Benchmark for galena (PbS)

Longitudinal speed of sound
- lab: 3450 m/s, or 3.45 km/s (300 K, ultrasonic pulse-echo)
- lab: 3460 m/s, or 3.46 km/s (NaCl type)
- lab: 3.77 km/s (galena, mean value for mineral)
- lab: 3.65 km/s (from the elastic moduli and density)
- calculated, MS2: 3.667 km/s
- calculated, BEEF-vdW: 3.53 km/s
- calculated, r²SCAN: 3.685 km/s
- calculated, MACE-MPA-0 (machine-learned potential): 3.387 km/s
- calculated, PBE+D3: 3.64 km/s
- calculated, GAM: 3.476 km/s
- calculated, PET-MAD-S 1.6 (machine-learned potential): 3.548 km/s
- calculated, PBE: 3.57 km/s
- calculated, LDA: 3.742 km/s
- calculated, r2SCAN+rVV10: 3.721 km/s
- calculated, vdW-DF2: 3.51 km/s
- calculated, HSE06: 3.678 km/s
- calculated, PBEsol: 3.671 km/s
- calculated, optB86b-vdW: 3.65 km/s

Cohesive energy
- lab: 574.2 kJ/mol, or 2.976 eV per atom (298 K)
- lab: 570 kJ/mol, or 2.95 eV per atom (heats of formation)
- calculated, RPA, on the r2SCAN+rVV10 structure: 3.51 eV/atom
- calculated, AFQMC: 3.76 eV/atom
- calculated, AFQMC on cohesion (with the RPA's size correction): 3.776 eV/atom
- calculated, r2SCAN+rVV10: 3.76 eV/atom
- calculated, AFQMC, on the r2SCAN+rVV10 structure: 3.78 eV/atom
- calculated, PBE: 3.55 eV/atom
- calculated, r²SCAN: 3.55 eV/atom

Highest zone-center phonon (calculated without LO-TO splitting)
- lab: 65 cm⁻¹ (at 300 K)
- lab: 65.04 cm⁻¹ (300 K, zone-centre TO phonon)
- calculated, PBEsol: 70.68 cm⁻¹
- calculated, PBE+SOC: 46.01 cm⁻¹
- calculated, rSCAN: 43.62 cm⁻¹
- calculated, r2SCAN+D4: 52.5 cm⁻¹
- calculated, SCAN: 31.7 cm⁻¹
- calculated, LDA: 79.07 cm⁻¹
- calculated, PET-OMAD, harmonic, on a structure that the potential relaxed and DFT didn't: 71.4 cm⁻¹
- calculated, r2SCAN+rVV10: 61.25 cm⁻¹
- calculated, HSE06: 36.46 cm⁻¹
- calculated, PBE: 43.61 cm⁻¹
- calculated, HISS: 22.72 cm⁻¹
- calculated, PBE0: 28.8 cm⁻¹
- calculated, optB86b-vdW: 72.64 cm⁻¹
- calculated, r²SCAN: 42.21 cm⁻¹

Thermal expansion at 300 K
- lab: 20.3 10⁻⁶/K (300 K)
- lab: 20 10⁻⁶/K (298 K)
- lab: 19 10⁻⁶/K (galena, 300 K)
- calculated, r2SCAN+rVV10: 22 10⁻⁶/K
- calculated, PET-OMAD-S (machine-learned potential): 22.42 10⁻⁶/K
- calculated, LDA: 16.52 10⁻⁶/K
- calculated, PBEsol: 19.78 10⁻⁶/K

Bulk modulus
- lab: 58.6 GPa (295 K, Voigt-Reuss-Hill average of measured elastic constants)
- calculated, PBEsol: 60.16 GPa
- calculated, r2SCAN+D3: 60.3 GPa
- calculated, PBE0: 58.6 GPa
- calculated, HSE06+D3: 64.3 GPa
- calculated, vdW-DF2: 46.8 GPa
- calculated, HSE06: 57.28 GPa
- calculated, WC: 59.34 GPa
- calculated, PET-OMAD, Reuss's bound at 300 K, on a structure that the potential relaxed and DFT didn't: 49.8 GPa
- calculated, PET-OMat, Reuss's bound at 300 K, on a structure that the potential relaxed and DFT didn't: 45.3 GPa
- calculated, SCAN: 55.7 GPa
- calculated, RPBE: 47.3 GPa
- calculated, LDA: 65.25 GPa
- calculated, vdW-DF-cx: 57.78 GPa
- calculated, revPBE+D3: 57.1 GPa

Grüneisen parameter at 300 K
- lab: 1.9 (polycrystal, 340 K, approximate value)
- lab: 2 (NaCl type)
- calculated, PBEsol: 2.302
- calculated, LDA: 2.019
- calculated, r2SCAN+rVV10: 2.56
- calculated, PET-OMAD-S (machine-learned potential): 2.29